trigonal antimony thiophosphate (P3m1) by GGA-PBEsol (remark: doubtful: it includes the strain energy of another functional's geometry) => heat of formation -0.05 eV atom⁻¹
trigonal ordered Cd<sub>0.75</sub>Zn<sub>0.25</sub>Te (P3m1) by GGA-PBEsol => heat of formation -0.37 eV atom⁻¹
trigonal BeCdSeTe (P3m1) by GGA-PBEsol => shear modulus (VRH average) 23.76 GPa, Young's modulus (Voigt–Reuss–Hill average) 62.21 GPa, elastic tensor component C<sub>11</sub> 82.78 GPa, elastic tensor component C<sub>12</sub> 36.89 GPa, elastic tensor component C<sub>13</sub> 33.25 GPa
NaTl-type LiCd (Fd-3m) by rVV10 => cell volume per atom 19.3 Å³ per atom
monoclinic ordered Sn<sub>0.25</sub>Si<sub>0.75</sub> (P2<sub>1</sub>/m) by GGA-PBE => cell volume per atom 23.7 Å³ per atom
monoclinic ordered Sn<sub>0.5</sub>Ge<sub>0.5</sub>Se<sub>2</sub> (P2<sub>1</sub>/c) by GGA-PBEsol => lattice parameter a 6.768 Å, lattice parameter b 6.649 Å, cell length c 6.906 Å, density 5.449 g/cc, average nearest-neighbor distance 2.563 Å, β (conventional cell) 95.95 deg
Gd2GeSi (Amm2), -0.8% biaxial strain in the (001) plane by GGA-PBEsol => N(E) within ~0.2 eV of E<sub>F</sub> 0.666 states/eV per atom, average Fermi velocity 3.360 10⁵ m/s, near-E<sub>F</sub> spin polarization -24.22 %, maximum atom-resolved spin moment 6.885 μB, E<sub>strain</sub> 1.941 meV/atom, average in-plane stress (σ<sub>xx</sub> + σ<sub>yy</sub>)/2 (tensile > 0) -1.614 GPa
Cs2HfCl6 (Fm-3m) by PET-OMat-S+D3(BJ) (machine-learned potential) => bulk modulus B 16 GPa
HfZrNb2O8 (C222) by SevenNet-0 (machine-learned potential) => bulk modulus B 154 GPa
Sn2FeNbO6 (P4/mmm) by GGA-PBEsol => N(E) within ~0.2 eV of E<sub>F</sub> 0.322 states/eV per atom, near-E<sub>F</sub> spin polarization -50.42 %, maximum atom-resolved spin moment 2.694 μB
tetragonal zirconium orthogermanate (I-4m2), (110) biaxial strain, ε = +3% by GGA-PBEsol => cell volume per atom 12.7 Å³ per atom [experiment: unstrained ZrGeO4 (I41/a): volume = 10.41 Å³/atom (diffraction)]
Hf3Si3N8 (R-3m) by GGA-PBE => heat of formation -1.00 eV atom⁻¹
InAsO4 (P3121) by MS2 (remark: doubtful) => harmonic mean of the directional hole effective masses 5.052 m0
trigonal ordered Sn<sub>0.5</sub>Si<sub>1.5</sub>GeC (P3m1) by GGA-PBE (remark: doubtful: it includes the strain energy of another functional's geometry) => heat of formation 0.19 eV atom⁻¹
SnPd4Te5Se5 (P3m1) by PET-OMat-S (machine-learned potential) (remark: doubtful: it includes the strain energy of another functional's geometry) => heat of formation -0.25 eV atom⁻¹
tetragonal FeNiN (P4/mmm), +1.5% biaxial strain parallel to (001), zero out-of-plane strain by PET-OMat-S (machine-learned potential) => E<sub>strain</sub> 6.344 meV/atom, average in-plane stress (σ<sub>xx</sub> + σ<sub>yy</sub>)/2 (tensile > 0) 6.856 GPa
β-MoB (Cmcm) by GGA-PBEsol => density 8.725 g/cc, average nearest-neighbor distance 2.073 Å, lattice parameter a 3.131 Å, lattice parameter b 8.458 Å, cell length c 3.069 Å, ⟨d⟩ from the Mo site to its 7 NNs 2.342 Å [experiment: density = 8.4 g/cm³ (β), a = 3.142, b = 8.496, c = 3.072 Å (on the paper's own axes)]
orthorhombic nickel monoboride (Pnma) by GGA-PBE => N(E) within ~0.2 eV of E<sub>F</sub> 0.398 states/eV per atom
monoclinic ZrWO<sub>5</sub> (Pm), (001) biaxial strain, ε = +2% by r²SCAN => computed energy band gap 1.08 eV
Lu3NbO7 (Cmcm), on the lattice of La3NbO7 by HSE06@PBE => computed energy band gap 4.66 eV [experiment: unstrained Lu3NbO7 (alloy, Fm-3m): band gap = 3.8 eV (absorption edge in optical transmission)]
Ba2ZrTaO6 (P4/mmm), +2% uniaxial strain along [100] by GGA-PBEsol => N(E) within ~0.2 eV of E<sub>F</sub> 0.186 states/eV per atom, E<sub>strain</sub> 5.205 meV/atom, stress along the uniaxial loading direction (positive for tension) 5.577 GPa
cubic perovskite barium ruthenium trioxide, pressure: 4 GPa by GGA-PBEsol => N(E) within ~0.2 eV of E<sub>F</sub> 0.713 states/eV per atom, near-E<sub>F</sub> spin polarization 2.85 %, maximum atom-resolved spin moment 0.546 μB
orthorhombic Sr<sub>2</sub>CaWO<sub>6</sub> (Pmmn) by GGA-PBEsol (remark: without LO-TO splitting) => highest phonon wavenumber at q = 0 (without LO–TO splitting) 855 cm-1 [experiment: Sr2CaWO6 (P21/c): highest zone-centre phonon = 818 cm⁻¹ (powder, Raman)]
rhombohedral MnZnO<sub>3</sub> (R32), (0001) biaxial strain, ε = -1.5% by GGA-PBEsol => electron effective mass 3.06 m0